When unstrained BN (P63/mmc) is measured, the volume is 9.04 Å³/atom (diffraction). According to GFN1-xTB (tight binding), hexagonal boron nitride (+0.75% [1-100] uniaxial strain) has a volume of 9.4 Å³ per atom.
According to r²SCAN+rVV10, CaRh2GeP (I4mm, no. 107) (keeping the BaRh2GeP lattice) has a calculated bandgap energy of 0.00 eV.
At the DFT (r2SCAN) level, TlMgRhI6 (P312, no. 149) shows a calculated bandgap energy of 1.36 eV.
In experiments on WS2 (P63/mmc) at ambient pressure, the thermal conductivity is 53 W/(m K) (bilayer), the thermal conductivity is 124 W/(m K) (in the basal plane, 295 K) and the thermal conductivity is 2.9 W/(m K) (along c, 295 K, frequency-domain thermoreflectance). According to rev-vdW-DF2, 3R-tungsten disulfide (R3m, no. 160) (pressure: 2 GPa) has a frequency of the lowest Γ-point optical mode (negative values denote imaginary frequencies) of 295.6 1/cm, a direction-averaged lattice contribution to the thermal conductivity at 300 K of 122.6 W/(m·K), a phonon thermal conductivity perpendicular to the c-axis at 300 K of 180.6 W/(m·K), a c-axis κ_lat at 300 K of 6.767 W/(m·K) and a direction-averaged lattice contribution to the thermal conductivity at 300 K with every element isotopically pure of 172.1 W/(m·K).
At the vdW-DF3-opt1 level, LaAuSi2 (R-3m, no. 166) (keeping the LaRhSi2 lattice) shows a density of states within about 0.2 eV of the Fermi energy of 0.178 states/eV per atom and a Fermi velocity averaged over the Fermi surface of 5.128 10⁵ m/s.
According to rVV10, Hf3S4Te2 (C2/m, no. 12) has a volume of 26.8 Å³ per atom.
According to PET-OMAD-S (machine-learned potential), MgV2S5O (Cm, no. 8) (remark: doubtful: the cell and its end members may not have kept one structure) has an alloy formation enthalpy from the C2/m parent compounds MgV2O6 and MgV2S6 of 30.41 meV/atom.
According to optB88-vdW, Ti3Pd5 (P4/mmm) (+1.6% biaxial strain in the (110) plane) has a density of states within about 0.2 eV of the Fermi energy of 0.775 states/eV per atom.
At the HSE12 level, Rb2HgF5 (P4/mmm) shows a calculated bandgap energy of 0.00 eV.
According to DFT (PBEsol), ScO2 (scandium dioxide) (P-1, no. 2) (+3% [001] uniaxial strain) (remark: without LO-TO splitting) has a highest phonon wavenumber at q = 0 (without LO–TO splitting) of 1048 1/cm.
According to GFN1-xTB (tight binding), Al3P2As (Imm2, no. 44) has a Debye temperature from elastic constants of 423.5 K.
According to DFT (PBEsol), Ta5W2 (R-3m, no. 166) has a calculated bandgap energy of 0.00 eV.